Calculated properties

crystal, symmetry, functional, modulus of rigidity (G) [GPa], modulus of elasticity in tension [GPa], measured
B33 ZrPd, -, r²SCAN, 37, 103, -
cubic Ga2 N1 Sc6, Fm-3m, r²SCAN, 48, 122, -
Cu2ZrCl6, P1, r2SCAN+D4, 11, 29, -
monoclinic N3 P1 Si1, P21, r²SCAN, 117, 277, -
rhombohedral Ca7 Ge1 O32 Sr24, R3m, r²SCAN, 57, 141, -
Nb3V, Fm-3m, r²SCAN, 40, 111, -
cubic Fe3 Ga8 In1 Sc3, Pm-3m, r²SCAN, 55, 139, -
CoTh3Te2, C2/m, r²SCAN, 32, 82, -
orthorhombic N3 Ta1 Zr1, Pnma, r²SCAN, 127, 328, -
ZrRhP, Pnma, r2SCAN+rVV10, 112, 287, -
triclinic F24 Fe1 Ti7, P-1, r2SCAN+U, 23, 45, -
ZnP2, C2/c, r2SCAN+rVV10, 55, 135, "ZnP2 (P41212): shear modulus = 39.3 GPa (single crystal, ultrasonic velocities)"
Co3Ta4Se12, P-1, r2SCAN+rVV10, 20, 51, -
hexagonal Be2 Ca3 Si4, P-62m, r²SCAN, 60, 140, -
tetragonal Ga3 Rb1, I-4m2, r2SCAN+rVV10, 30, 72, -
rhombohedral K3 Mn2 O8, R-3m, r2SCAN+U, 16, 42, -
tetragonal La1 Ni2 Si2, I4/mmm, PBEsol, 64, 165, -
monoclinic Cr1 O6 Rb1 U1, P21/c, r2SCAN+U, 21, 53, -
monoclinic B1 Bi1 Ni2 O10 P2, P21/m, r2SCAN+U, 65, 166, -
Zr3S, Cmcm, r²SCAN, 59, 152, -
triclinic Ga3 Ir1 N20 O56, P1, r²SCAN, 6, 14, -
half-Heusler YNiBi, -, r²SCAN, 55, 136, -
SmLuO3, Pnma, r²SCAN, 76, 196, -
orthorhombic Bi3 Hf4 Te1, Pmmn, r²SCAN, 20, 50, -
orthorhombic In1 Sb1 Se1, Pnma, r2SCAN+rVV10, 14, 35, -
wurtzite-derived Mg2SbN3, Cmc21, r2SCAN+rVV10, 64, 164, -
tetragonal Ge1 O1 Sc1, P4/nmm, r²SCAN, 51, 132, -
monoclinic C4 Hf1 Nb5, C2/m, r²SCAN, 116, 298, -
Nb2GeC MAX phase, P63/mmc, PBEsol, 103, 265, -
tetragonal Hg1 Mg1 Te2, P-4m2, r2SCAN+rVV10, 13, 35, -
Er3CuAl3Ge2, P-62m, r²SCAN, 61, 150, -
trigonal Ba1 Cd2 Sb2, P-3m1, r2SCAN+rVV10, 19, 50, -